DFT results

Sr2Hf3S8 [C2/m], external pressure of 6 GPa; r2SCAN meta-GGA; calculated Eg (direct): 1.966 eV
quicklime [P63/mmc], (0001) biaxial strain, ε = +0.75%; HISS; calculated Eg (direct): 5.874 eV [experiment: unstrained CaO (Fm-3m): smallest direct gap 7.08 eV (assigned to Γ though others put the least direct gap at X, at an unstated temperature)]
VNi [P4/mmm]; SOGGA11; C13: 118.8 GPa; C33: 274.8 GPa; C44: 112.0 GPa; νH: 0.315; polycrystalline longitudinal elastic wave velocity vl: 6.078 km/s; speed of sound (shear waves, polycrystal): 3.158 km/s
Hf2MoIn [P4/mmm], at 6 GPa; DFT (PBEsol); DOS within ~0.2 eV of EF: 0.548 states/eV per atom; average Fermi velocity: 4.382 10⁵ m/s
Ca2YS3 [P-3m1]; mBEEF; volume: 23 A^3/atom
Pb6SSe5 [C2/m]; DFT-LDA (remark: doubtful: the gap is so narrow that the bands may be inverted); directionally averaged hole effective mass (harmonic mean): 0.088 mₑ
Sc2ZnAl [P4/mmm]; PET-OMAD-S (machine-learned potential); bulk modulus B0: 75 GPa
HfAlSi [Fdd2]; HSE06 hybrid DFT; E_form: -0.3 eV per atom
stannous chloride [C2/m]; r2SCAN+rVV10; volume: 27 A^3/atom [experiment: SnCl2 (Pnma): volume 26.49 Å³/atom (diffraction)]
Y2H2ClI3 [P3m1]; PET-OMat-S+D3(BJ) (machine-learned potential); C44: 7.51 GPa; νH: 0.252
ordered GaP0.4Sb0.6 [I-4m2]; r2SCAN+D4; calculated Eg (direct): 0.425 eV [experiment: GaP0.4Sb0.6 (alloy, zinc blende, F-43m): band gap 1.04 eV (film, 300 K, spectroscopic ellipsometry)]
CoPd3 [P4/mmm], (001) biaxial strain, ε = +2%; HSE06 hybrid DFT; DOS within ~0.2 eV of EF: 0.421 states/eV per atom; spin polarisation of the electronic states near the Fermi level: -52.68 %; highest spin moment of any atom: 2.488 Bohr magnetons; average of the two in-plane principal stresses (tension taken as positive): 1.014 GPa [experiment: unstrained CoPd3 (phase not stated): ordered moment 2 μB (for Co, neutron diffraction)]